In the lab, unstrained Cu2ZnGeSe4 (I-42m) shows a volume of 21.73 Å³/atom (diffraction). Calculations on stannite Cu₂ZnGeSe₄ (space group I4̄2m) (+3% axial strain in the [110] direction) with PET-OMAD-S (machine-learned potential) yield an atomic volume of 21.6 Å³/atom.
Calculations on rhombohedral Ca₂Co₃Au (space group R3̄m) with MACE-MPA-0 (machine-learned potential) yield an atomic volume of 17.0 Å³/atom.